First-principles data

When cubic trivanadium silicide is calculated with PBEsol, the incompressibility is 212 GPa. Experimentally, it has a bulk modulus of 176.37 GPa (298 K, adiabatic).
We ran vdW-DF2 on tetragonal zircon bismuth vanadium tetraoxide [I4_1/amd, tetragonal] and found that its incompressibility is 104 GPa. In experiments on BiVO4 (C2/c), the bulk modulus is 150 GPa.
When β-silver monoiodide [P6_3mc, hexagonal] is calculated with r²SCANh, the incompressibility is 28 GPa. Experiment gives AgI (P63mc) a bulk modulus of 24 GPa (295 K).
When bcc elemental chromium is calculated with PBE+D3, the incompressibility is 220 GPa. Experimentally, it has a bulk modulus of 160 GPa (bcc).